1. tetragonal InAgSe$_{2}$, biaxially strained by -0.5% in the (110) plane: OFR2 V/N 27.3 A^3/atom [experiment: unstrained InAgSe2 (I-42d): volume 27.00 Å³/atom (diffraction)]
2. Ga$_{2}$ZnPdCa (I$\bar{4}$m2, tetragonal), under an applied pressure of 2.5 GPa: r²SCAN V/N 18.3 A^3/atom
3. Nb (Pm-3n): GGA-PBEsol V/N 17.9 A^3/atom [experiment: Nb (Im-3m): volume 18.56 Å³/atom (diffraction)]
4. Ti4Ru2Fe4Ir2Zn3Ga (Fmm2), at 4 GPa: r²SCAN V/N 13.2 A^3/atom
5. LuLi$_{2}$NaP$_{2}$ (P$\bar{3}$m1, trigonal): GGA-PBEsol V/N 16.8 A^3/atom
6. MoCrAs$_{2}$ (Pmc2$_{1}$, orthorhombic), under an applied pressure of 12 GPa: HSE12s V/N 13.9 A^3/atom
7. CuCoAs (F$\bar{4}$3m, cubic): PET-OMat-S (machine-learned potential) V/N 14.2 A^3/atom
8. Cd$_{6}$MgS$_{7}$ (R3m, rhombohedral): PET-OMat-S (machine-learned potential) V/N 25.7 A^3/atom
9. Cs2Ag2HfSe4 (C222): r²SCAN V/N 32.2 A^3/atom
10. Ba$_{3}$GeO (Pm$\bar{3}$m, cubic): GGA-PBEsol V/N 30.4 A^3/atom
11. PbH$_{4}$ (C2/c, monoclinic), under an applied pressure of 1 GPa: rev-vdW-DF2 V/N 13.7 A^3/atom
12. Cu$_{7}$Pt$_{3}$ (Cm, monoclinic): r²SCAN V/N 12.8 A^3/atom
13. Pd$_{9}$VTa$_{2}$ (P4/mmm, tetragonal): SevenNet-l3i5 (machine-learned potential) V/N 15.3 A^3/atom
14. TaTi$_{2}$C (P6$_{3}$/mmc, hexagonal), under an applied pressure of 15 GPa: PET-MAD-S 1.6 (machine-learned potential) V/N 13.2 A^3/atom
15. Cs$_{2}$H$_{2}$Te (C2/c, monoclinic), biaxially strained by -1% in the (010) plane: PET-OMAD-S (machine-learned potential) V/N 32.9 A^3/atom
16. CaSO$_{4}$ (I4$_{1}$/a, tetragonal): SevenNet-l3i5 (machine-learned potential) V/N 11.8 A^3/atom [experiment: CaSO4 (Cmcm): volume 12.76 Å³/atom (diffraction)]
17. MAX-phase GaTa$_{2}$C: vdW-DF-C09 V/N 14.1 A^3/atom
18. IrCdCsCl$_{6}$ (P312, trigonal): GGA-PBEsol V/N 31.1 A^3/atom
19. B2 VRu (Pm-3m): HSE V/N 13.1 A^3/atom [experiment: volume 13.37 Å³/atom (diffraction)]
20. Al$_{5}$NiCu$_{4}$ (P4/mmm, tetragonal): GGA-PBEsol V/N 12.6 A^3/atom
21. Ir$_{2}$W (C2/m, monoclinic): r2SCAN+rVV10 V/N 14.6 A^3/atom
22. PtVS$_{4}$ (P$\bar{3}$m1, trigonal): rev-vdW-DF2 V/N 18.1 A^3/atom
23. Ce$_{4}$Ba$_{3}$O$_{9}$ (R3, rhombohedral): GGA-PBEsol V/N 18.1 A^3/atom
24. PdCo$_{4}$Fe$_{3}$ (Pm, monoclinic), biaxially strained by -1.5% in the (001) plane: GGA-PBEsol V/N 11.3 A^3/atom